Computed values

compound	space group	system	method	result	experiment
delafossite CuInO2	R-3m	at 6 GPa	PET-OMAD-S (machine-learned potential)	volume 13.1 Å³ per atom	CuInO2 (R-3m) at ambient pressure: volume = 13.60 Å³/atom (diffraction)
CaGaSiH	P3m1	+1.5% biaxial strain in the (0001) plane	PBEsol	lattice constant a 4.114 Å; lattice constant c 4.569 Å; density 3.444 g/cm³; shortest distance from Ca to its first shell of neighbours 2.392 Å; longest distance from Ca to its first shell of neighbours 2.392 Å	unstrained CaGaSiH (P3m1): a = 4.091, c = 4.763 Å (diffraction)
c-BN	-	-2.4% uniaxial strain along [110]	PET-OMat-S (machine-learned potential)	energy relative to the unstrained cell 10.03 meV/atom; uniaxial stress, positive in tension -22.60 GPa	-
HP3-SiS2	-	-	PBE	computed smallest direct gap 3.343 eV	-
ordered Sn0.5Ge0.25Si0.25	No. 115	+1% uniaxial strain along [001]	PW91	computed band gap 0.00 eV	-
GaBP2	P3m1	-	PBEsol	formation energy -0.15 eV per atom	-
B4 ZnO	-	-	PBE+U	volume 12.4 Å³ per atom	volume = 11.90 Å³/atom (293 K, diffraction)
zincblende ZnSe	No. 216	at 1.5 GPa	PET-OMat-S (machine-learned potential)	mean lattice thermal conductivity at 300 K 18.12 W/(m K); mean lattice thermal conductivity at 300 K with a single isotope of each element 19.07 W/(m K)	ZnSe (F-43m) at ambient pressure: thermal conductivity = 18 W/(m K) (300 K, CVD material)